Simulation summary

potassium plumbate (K2PbO3) in Cmcm, #63 by r2SCAN meta-GGA (remark: doubtful) => hole effective mass (harmonic mean over directions) 2.380 m_0
high-temperature clinoenstatite (magnesium metasilicate) in C2/c, #15, biaxially strained by +1% in the (010) plane by HSE06@PBE => calculated electronic band gap 6.3 eV; vs experiment: unstrained MgSiO3 (enstatite, Pbca): band gap = 8.8 eV (300 K, normal-incidence specular reflectance)
germanane (germanium monohydride) in P-3m1, #164, lattice fixed to that of SiH by rev-vdW-DF2 (remark: doubtful: two programs disagree under rev-vdW-DF2) => isotropic Poisson ratio (VRH) 0.231
CaSrTi2O6 in P4/mmm, #123 by DFT (PBEsol) (remark: without LO-TO splitting) => maximum zone-center phonon frequency (no LO-TO splitting) 823 cm⁻¹
rock salt potassium bromide in Fm-3m, #225 by PET-OMat-S+D3(BJ) (machine-learned potential) => average volume per atom 35 A^3/atom; vs experiment: volume = 35.94 Å³/atom (diffraction)
LiGaSiO4 in C2/m, #12, pressure: 12 GPa by r2SCAN meta-GGA => conduction-band effective mass 0.44 m_0
Pb2HfSnO6 in Pmm2, #25, biaxially strained by +1.2% in the (001) plane by CHGNet 0.3.0 (machine-learned potential) => total energy per atom referenced to zero strain 2.336 meV/atom, average in-plane normal stress (+ tensile, − compressive) 2.179 GPa
RuCu3Al8 in C222, #21 by DFT-LDA => heat of formation -0.3 eV per atom
Mg4SnSiO8 in P3m1, #156 by rigid-ion Morse (force field) (remark: without LO-TO splitting) => maximum zone-center phonon frequency (no LO-TO splitting) 888 cm⁻¹
PbFe2SnO6 in R3, #146 by PET-OMat-S (machine-learned potential) => GH 52.21 GPa, Hill-averaged Young's modulus 138.0 GPa, elastic stiffness constant C11 239.1 GPa, elastic stiffness constant C12 114.1 GPa, elastic stiffness constant C13 74.28 GPa, elastic stiffness constant C33 179.3 GPa
WSeTe in P-3m1, #164, P-3m1-ordered, unlike-pair fraction 25% by PET-OMat-S+D3(BJ) (machine-learned potential) => ΔE relative to the P63mc configuration 2.250 meV/atom
CrMn5GaGe in Amm2, #38, [001], [010] shear strain component = +5.4% by SCAN (remark: doubtful) => calculated electronic band gap 0.0 eV
GaAl6BP8 in P-42m, #111 by DFT (PBE) => calculated density 2.601 g/cm^3, avg. NN distance rNN 2.269 Å, cell length a 5.389 Å, cell parameter along the c axis 10.78 Å, first-shell ⟨d⟩ at the P site 2.306 Å
VNbO4 in Cmmm, -3.6% uniaxial strain along [100] by SevenNet-0 (machine-learned potential) => average volume per atom 11 A^3/atom
ZrOSe in P4/nmm, #129 by SevenNet-0 (machine-learned potential) => average volume per atom 15 A^3/atom
LiInBr2I2 in P2/m by PBE+D3(BJ) => Li-site bond length averaged over the 6 nearest neighbours 2.808 Å